V3O5 [C2/c] | r²SCAN+U (remark: the magnetic order is undecided) | largest atom-resolved magnetic moment: 1.57 μ_B | saturation magnetization: 0.60 T | min(E_non-FM) − E_FM: 1 meV per magnetic atom; vs expt.: V3O5 (P2/c): ordered moment = 1.28 μB (for V, the largest among four V sites, at 1.5 K, by neutron diffraction, on a powder)
monoclinic Mo2O7Si [No. 3] | r²SCAN+rVV10 (remark: the magnetic order is undecided) | largest atom-resolved magnetic moment: 0.42 μ_B | saturation magnetization: 0.03 T | absolute spin polarisation at the Fermi level: 42 % | min(E_non-FM) − E_FM: 2 meV per magnetic atom
double perovskite Ba2LiO6Re | r²SCAN | heat of formation: -2.59 eV atom⁻¹
CuCoSe2 [P-42m], element: Cu, hole: whole | r²SCAN, with a whole hole (remark: may be 1 to 2 eV off in a magnet with no gap) | first inflection point of the Cu K-edge with a full core hole: 8991.9 eV | position of the lowest-energy peak in the copper K-edge X-ray absorption spectrum calculated with a full 1s core hole: 8999.1 eV | energy of the strongest Cu K-edge peak (full core hole): 8999.1 eV
monoclinic Bi3O12RuSr2 [No. 12] | r²SCAN | heat of formation: -1.53 eV atom⁻¹
A15 Nb3Os [Pm-3n], reaction: uptake_H2 | the RPA on a reaction (on r²SCAN's orbitals) | RPA energy released on H2 uptake: 0.33 eV per molecule
tetragonal ZnO (zinc monoxide) [No. 140] | HSE | theoretical E_g: 2.49 eV; vs expt.: ZnO (P63mc): band gap = 3.2 eV (300 K)
orthorhombic O6Ru2Ti [No. 58] | r²SCAN+U | incompressibility: 247 GPa